First-principles data

When Ag3Ge (space group I4/mmm) is calculated with Meep, on r2SCAN, the wire grid's extinction ratio at 193 nm is 11.3 dB and the wire grid's transmittance at 193 nm is 24 %.
When a (0001)-oriented surface of hexagonal AlMn3Nb2 (space group P6_3/mmc, #194) is calculated with r2SCAN, the work function is 4.2 eV.
We ran r2SCAN on M-type gadolinium tantalate (space group C2/c, #15) and found that its shear modulus is 73 GPa and its Young's modulus is 190 GPa.
When Y6IrO12 (space group R-3) is calculated with HSE06, the calculated least direct gap is 2.21 eV and the calculated band gap with spin-orbit coupling is 2.03 eV.
When tetragonal BaNi8P4 (space group I4/m, #87) is calculated with isotropic Eliashberg theory in r2SCAN, the superconducting temperature by isotropic Eliashberg theory in r2SCAN, with any correction for spin-orbit coupling is 0.2 K.
When thortveitite (Sc2Si2O7) (space group C2/m) is calculated with HSE06 with independent particles, the Abbe number on HSE06's bands is 57.3, the electronic permittivity by independent particles on HSE06's bands is 3.01 and the absorption coefficient at 248 nm on HSE06's bands is 0 per μm.
When cubic potassium thioantimonate (K3SbS4) (space group I-43m, #217) is calculated with r2SCAN+rVV10 (remark: without LO-TO splitting), the highest zone-center phonon is 357 cm-1. As measured, K3SbS4 (Cmc21) has a highest zone-centre phonon of 390 cm⁻¹ (powder, Raman).
We ran r2SCAN on hexagonal CoFe4Th (space group P-6m2, #187) and found that its bulk modulus is 137 GPa.
When a (101)-oriented surface of triclinic N4SnSr4 (space group P-1, #2) is calculated with r2SCAN, the surface energy is 0.8 J/m2.
When orthorhombic CaPbSr (space group Pnma, #62) is calculated with r2SCAN, the formation energy is -0.8 eV/atom.
When rock-salt strontia (space group Fm-3m, #225) is calculated with r2SCAN, the lattice thermal conductivity along a at 300 K by the Boltzmann equation in r2SCAN is 13.44 W/(m K), the lattice thermal conductivity along b at 300 K by the Boltzmann equation in r2SCAN is 13.44 W/(m K), the lattice thermal conductivity along c at 300 K by the Boltzmann equation in r2SCAN is 13.44 W/(m K), the free path beyond which half of the heat is carried at 300 K by the Boltzmann equation in r2SCAN is 101.2 nm, the mean lattice thermal conductivity with one isotope of each element at 300 K by the Boltzmann equation in r2SCAN is 13.49 W/(m K) and the share of the heat-carrying phonons' scattering that is by four-phonon collisions at 300 K by the Boltzmann equation in r2SCAN is 11.7 %. When it is measured, the thermal conductivity is 12 W/(m K) (300 K) and the thermal conductivity is 11 W/(m K) (rocksalt, 270 K).
When CdZnSn2Sb4 (space group I-4) is calculated with r2SCAN+rVV10 (remark: without scattering by electrons), the lattice thermal conductivity along a at 300 K by the Boltzmann equation in r2SCAN is 7.42 W/(m K), the lattice thermal conductivity along b at 300 K by the Boltzmann equation in r2SCAN is 7.42 W/(m K), the lattice thermal conductivity along c at 300 K by the Boltzmann equation in r2SCAN is 6.98 W/(m K), the mean lattice thermal conductivity with one isotope of each element at 300 K by the Boltzmann equation in r2SCAN is 7.36 W/(m K) and the lattice thermal conductivity in its best direction at 300 K by the Boltzmann equation in r2SCAN is 7.42 W/(m K).
We ran r2SCAN+U on orthorhombic BiO6Sr2V (space group Cmc2_1, #36) and found that its magnetic moment is 0.0 μB/atom.
We ran r2SCAN with the coupling to phonons on tetragonal Al4NiZn (space group I4_1/amd, #141) and found that its Sommerfeld coefficient γ in r2SCAN, with any correction for spin-orbit coupling is 5.67 mJ/(mol K²).
We ran r2SCAN+rVV10 on a (31-1)-oriented surface of monoclinic As3Be2Ge2P (space group C2, #5) (remark: may be polar) and found that its surface energy is 1.2 J/m2.
We ran PBEsol, with HSE06's band energies on chalcopyrite cadmium silicon phosphide and found that its acoustic phonons' share of the holes' resistance, to the nearest 5% is 10 %, its momentum relaxation time of holes is 80 fs, its hole mobility along c, where the crystal is tetragonal, trigonal or hexagonal is 420 cm²/(V s), its hole mobility from full matrix elements, along the best axis is 420 cm²/(V s), its size of the Seebeck coefficient with 10¹⁸ holes per cm³, by that model is 350 μV/K and its holes' density-of-states mass on HSE06's bands is 0.44 mₑ.